CaFe5As3 (P21/m): calculated and measured properties

Volume: calculated: r²SCAN 15.15 Å³/atom; r2SCAN+rVV10 14.95 Å³/atom | measured: 14.78 Å³/atom (293 K, diffraction)